DFT results

[r²SCAN] orthorhombic AgZr2 [Cmcm]: volume per atom = 21.0 Å³/atom; vs lab value: AgZr2 (I4/mmm): volume = 21.08 Å³/atom (diffraction)
[r²SCAN] monoclinic CsHS2O6F2 [C2/c]: oxygen 2p occupation number per atom = 4.8, centre of gravity of the occupied O 2p states with respect to the top of the valence band = -2.54 eV, fluorine 2p occupation number per atom = 5.4, centre of gravity of the occupied F 2p states with respect to the top of the valence band = -4.62 eV